Simulation summary

Measurements on KYS2 (R-3m) find a volume of 25.54 Å³/atom (293 K, diffraction). With TPSS, we obtain for KYS₂ (potassium yttrium sulfide) (R3̄m, #166) a V/N of 26.2 Å³/atom. Calculations on LiF (lithium fluoride) (-0.5% uniaxial strain along [001]) with MACE-MPA-0 (machine-learned potential) yield a ΔE vs. the undeformed cell of 0.063 meV/atom and a uniaxial normal stress (compression negative) of -0.474 GPa. With GLLB-SC, we obtain for ordered Cd₀.₅Hg₀.₅S (Cm, #8) a directionally averaged hole effective mass (harmonic mean) of 0.265 m_0. With PBE+SOC, we obtain for a nanosheet of HfSSe a conduction band minimum below the vacuum level of 5.13 eV. Calculations on ordered Ge₀.₇₅Si₀.₂₅ (P6̄m2, #187) (+2% uniaxial strain along [0001]) with DFT-HSE06 yield a calculated min. direct gap of 1.064 eV. Calculations on PbSi₂Ge₃ (F222, #22) with DFT (LDA) (remark: doubtful: it includes the strain energy of another functional's geometry) yield an E − E(C222 ordering) of 4.320 meV/atom. Calculations on a sheet of MoSnS4 (on the lattice of ZrSnS4) with DFT-PBEsol yield a work function of 5.79 eV. With DFT (LDA), we obtain for ZrSnSSe3 (P3m1) a V/N of 23.8 Å³/atom. With DFT-r2SCAN, we obtain for ordered W₀.₆₂₅Mo₀.₃₇₅ (P2, #3) a V/N of 15.9 Å³/atom. With r²SCAN+D3(BJ), we obtain for WMoS₂Se₂ (P6̄m2, #187) an elastic constant C13 of 10.67 GPa, an elastic constant C33 of 54.02 GPa and an elastic constant C44 of 17.31 GPa. Experimentally, ZrSi (Cmcm) has a volume of 17.49 Å³/atom (diffraction). Calculations on ZrSi (zirconium silicide) (Cmcm, #63) with PET-MAD-S 1.6 (machine-learned potential) yield a V/N of 20.4 Å³/atom. With GW (G0W0 from PBE), we obtain for WMo3S8 (Pmm2) a calculated min. direct gap of 2.010 eV. Calculations on KRbAl₂Ge₂O₈ (P3, #143) (+1% biaxial strain in the (0001) plane) with SevenNet-0 (machine-learned potential) yield a ΔE vs. the undeformed cell of 1.071 meV/atom and an avg. in-plane stress (+ = tension) of 1.039 GPa. Calculations on NiPd intermetallic (Pm3̄m, #221) with DFT-r2SCAN yield a V/N of 13.0 Å³/atom. Calculations on 1T-NiTe₂ with PBE+D3(BJ) (remark: without LO-TO splitting) yield a highest-frequency Γ mode without LO–TO splitting of 222 cm^-1. With DFT-r2SCAN, we obtain for CuBiH4 (Cmmm) (at 2 GPa) a density of states at the Fermi level of 0.189 states/eV per atom.